HSE06 gives BaSrTiSe4 in P21/m a volume of 30.6 A^3/atom. PBEsol+D3 predicts that NaRbS in P42/mmc has a volume of 30.6 A^3/atom. In experiments on NaRbS (P4/nmm), the volume is 27.78 Å³/atom (diffraction). r2SCAN gives Sr3YSi4 in Cm an average distance from Y to its 7 nearest neighbors of 3.164 Å and an average distance from Sr to its 7 nearest neighbors of 3.241 Å. PBEsol gives Y2PtCu in P4/mmm a room-temperature resistivity of 19.4 uOhm cm.